First-principles data

Be2Cd2S3Se (Amm2, No. 38) by r2SCAN meta-GGA => static εr 9.2
cubic magnesium silicide, (111) in-plane biaxial strain of -1% by SevenNet-0 (machine-learned potential) => mean atomic volume 21.3 Å³ per atom; vs experimental value: unstrained Mg2Si (Fm-3m): volume 21.22 Å³/atom (diffraction)
RhScLiP (F-43m, No. 216) by HSE06 hybrid DFT => computed band-gap energy 1.20 eV
cubic perovskite FeBaO3, (111) in-plane biaxial strain of -1.2% by HISS (remark: without LO-TO splitting) => highest optical phonon frequency at Γ 484 cm⁻¹
Al3Cu2NiScY2 (Amm2, No. 38) by r2SCAN meta-GGA => a 3.960 Å, lattice parameter b 11.92 Å, lattice parameter c 6.858 Å, mass density 5.024 g/cm^3, mean nearest-neighbour (NN) spacing 2.650 Å
Cu3Ag2Ge (R-3m, No. 166) by r2SCAN+SOC => formation energy from the elements 0.03 eV per atom
Cu2SrTe2 (I4/mmm, No. 139), uniaxial [100] strain of -1.2% by HSE06 hybrid DFT => computed band-gap energy 1.09 eV
Ge5Sn (P3m1, No. 156) by r2SCAN meta-GGA => mean atomic volume 24.9 Å³ per atom